DFT results

Sr2CaIrO6 (P21/c); OFR2 (remark: not the ground state; doubtful: differences from other cells or methods may come from unequal k-meshes, smearings or other settings); largest local spin magnetic moment μ_spin: 1.480 μB [experiment: ordered moment = 1.33 μB (powder, for Ir, neutron diffraction)]
Au1 Cs1 Mn1 Te2 (Cmme, orthorhombic), 120° magnetic spiral; HSE06; largest local spin magnetic moment μ_spin: 4.410 μB
Fe1 O6 Os1 Sr1 (P-31m, trigonal); HSE06 (remark: not the ground state); largest local spin magnetic moment μ_spin: 2.766 μB
RhC4N2H4Br2 (Cmmm, orthorhombic); HSE06; largest local spin magnetic moment μ_spin: 0.660 μB
CmCl3 (P6_3/m, hexagonal), +3.6% shear, axes [11-20] and [1-100]; PBEsol; largest local spin magnetic moment μ_spin: 6.670 μB; strain energy per atom: 1.727 meV/atom; shear stress τ: 0.635 GPa
Br4 Cr1 Li2 (C2/m, monoclinic); MGGAC; largest local spin magnetic moment μ_spin: 3.796 μB
V2Ti2O7 (Fd-3m); PBEsol (remark: doubtful: two programs disagree under PBEsol); largest local spin magnetic moment μ_spin: 1.524 μB
O1 Pr1 Se2 V1 (C2/m, monoclinic); HSE06; largest local spin magnetic moment μ_spin: 1.914 μB